DFT results

B20 FeGe (P213) | OFR2 | atomic volume 12.2 A^3/atom; vs experiment: volume = 12.89 Å³/atom (diffraction)